Computed values

Compound	Symmetry	System	experiment	Method	Remark	Result
Nb3SnSe2S6	-	isolated sheet	-	DFT-PBEsol	-	⟨d_NN⟩ 2.493 Å; separation of the outermost nuclei along the surface normal 3.276 Å; a-axis length 7.102 Å; mean interatomic distance between sulfur and its 3 nearest neighbouring atoms 2.499 Å; mean interatomic distance between selenium and its 3 nearest neighbouring atoms 2.624 Å
InAlO3	R3c	-	-	LAK	doubtful: it includes the strain energy of another functional's geometry	formation energy from the elements -2.60 eV atom⁻¹
B2PN	Cm	-	-	DFT-PBEsol	doubtful	average electron effective mass 0.40 m_e
PbSn2O3	P21/m	-	-	HSE06@PBE	-	calculated minimum direct band gap 2.421 eV
SiC(100)	Pmma	9.0 Å thick layer	SiC (4H, P63mc): electron affinity = 3.7 eV (approximate)	DFT-PBEsol	-	electron affinity χ 4.14 eV
Nb6AlAu	Pm-3	-	-	rev-vdW-DF2	-	formation energy from the elements -0.16 eV atom⁻¹
scotlandite (PbSO3)	-	-	volume = 14.77 Å³/atom (diffraction)	DFT-PBEsol	-	V/N 14.5 Å3/atom
TaSSe	P3m1	V_{Ta}⁰ (site 4 of 4), 36-atom cell, μ_i = μ_i(pure element)	-	vdW-DF	doubtful: it includes the strain energy of another functional's geometry	E_f 3.52 eV